SrAgGe2O6 (C2/c) was studied in r2SCAN, where its largest spin moment within a sphere equals 0.41 μB.

Y3Sc4 (Immm) was studied in r2SCAN, where its largest spin moment within a sphere equals 0.49 μB.

MnAl2Ge (Cmcm) was studied in r2SCAN, where its largest spin moment within a sphere equals 1.91 μB.

Co2MnIn (P4/mmm) was studied in r2SCAN, where its largest spin moment within a sphere equals 3.35 μB.

Within r2SCAN+U, FeRhTeO6 (P4_2nm) is found to have a largest spin moment within a sphere of 3.98 μB and a best other order less best altermagnet of -12 meV per magnetic atom.

HfGeVO6 (P4_2nm) was studied in r2SCAN+U, where its largest spin moment within a sphere equals 0.81 μB, its mean spin splitting in the top 1 eV of filled states equals 0.013 eV, its mean spin splitting in the bottom 1 eV of empty states equals 0.028 eV and its best other order less best altermagnet equals 0.5 meV per magnetic atom.

Rb2ScPuTe4 (P2/m) was studied in r2SCAN+rVV10, where its largest spin moment within a sphere equals 4.96 μB.

Within r2SCAN, Cr2MnAl (Immm) is found to have a largest spin moment within a sphere of 3.40 μB.

CsCo2Se2 (I4/mmm) was studied in r2SCAN, where its largest spin moment within a sphere equals 2.09 μB. Measurements on CsCo2Se2 (I4/mmm) find an ordered moment of 0.772 μB (single crystal, for Co, 10 K, single-crystal neutron diffraction).

Within r2SCAN+U, Ba2Fe2Ti4O13 (C2/m) is found to have a largest spin moment within a sphere of 3.89 μB.

Within r2SCAN+rVV10, Na2NpSbSe4 (P2/m) is found to have a largest spin moment within a sphere of 3.73 μB.

Within r2SCAN+U, CeCd2MnO6 (P21/c) is found to have a largest spin moment within a sphere of 2.65 μB, a mean spin splitting in the top 1 eV of filled states of 0.025 eV, a mean spin splitting in the bottom 1 eV of empty states of 0.010 eV and a best other order less best altermagnet of 0.3 meV per magnetic atom.

Pb2V3O9 (P1) was studied in r2SCAN+U, where its largest spin moment within a sphere equals 0.72 μB.

Within r2SCAN+U, MgCrSi4O10 (P4/ncc) is found to have a largest spin moment within a sphere of 3.08 μB and a best other order less best altermagnet of -0.3 meV per magnetic atom.

Within r2SCAN, YCrSb3 (Pbcm) is found to have a largest spin moment within a sphere of 3.15 μB and a best other order less best altermagnet of -65 meV per magnetic atom.

VCoNi2 (Amm2) was studied in r2SCAN, where its largest spin moment within a sphere equals 1.34 μB and its best other order less best altermagnet equals -41 meV per magnetic atom.

Fr2YbAgCl6 (Fm-3m) was studied in r2SCAN+rVV10, where its largest spin moment within a sphere equals 0.79 μB.

CsLiFe2Cl6 (P1) was studied in r2SCAN+U+rVV10, where its largest spin moment within a sphere equals 3.48 μB.

Within r2SCAN, ZrMoCr (Imma) is found to have a largest spin moment within a sphere of 2.24 μB and a best other order less best altermagnet of -54 meV per magnetic atom.

Within r2SCAN, ScHfAl2 (Cmmm) is found to have a largest spin moment within a sphere of 0.31 μB.

La3PdO6 (R-3) was studied in r2SCAN, where its largest spin moment within a sphere equals 1.11 μB.

Mo3Mn3B8 (Pmm2) was studied in r2SCAN, where its largest spin moment within a sphere equals 2.48 μB.

CoPt2Zn8 (Immm) was studied in r2SCAN, where its largest spin moment within a sphere equals 1.47 μB.

Within r2SCAN, RuO2 (Pbcn) is found to have a largest spin moment within a sphere of 0.78 μB and a best other order less best altermagnet of -30 meV per magnetic atom.